Simulation summary

ordered Sc<sub>2</sub>In<sub>0.5</sub>Ga<sub>0.5</sub>N in P-6m2; LDA; computed VBM–CBM gap: 0.00 eV
SrNi<sub>2</sub>P<sub>2</sub> in I4/mmm; SevenNet-l3i5 (machine-learned potential); volume: 16.9 Å³ per atom
Ta<sub>3</sub>Au<sub>2</sub> in I4/mmm; EAM (force field) (remark: doubtful: it relaxed to a cell whose proportions differ from the given one's by over 8%); volume: 18.2 Å³ per atom
PdGa in Pnma; r²SCAN (remark: doubtful: it relaxed to a cell whose proportions differ from the given one's by over 8%); density of states N(E) averaged over approximately E<sub>F</sub> ± 0.4 eV: 0.342 states/eV per atom
MoO<sub>3</sub> in P6<sub>3</sub>; PET-OMAD-S (machine-learned potential); volume: 12.1 Å³ per atom; vs expt.: MoO3 (Pnma): volume 12.69 Å³/atom (diffraction)
TaRu<sub>4</sub>Al<sub>3</sub> in P4/mmm; PET-OMAD-S (machine-learned potential); softest optical mode frequency at q = 0 (negative if unstable): 129.6 cm⁻¹
LaAgAsF in P4/nmm; HSE06; enthalpy of formation: -2.08 eV/atom
Ag<sub>2</sub>PdO<sub>2</sub> in Immm, (010) plane strained biaxially by -1%; GGA-PBEsol; softest optical mode frequency at q = 0 (negative if unstable): 30.34 cm⁻¹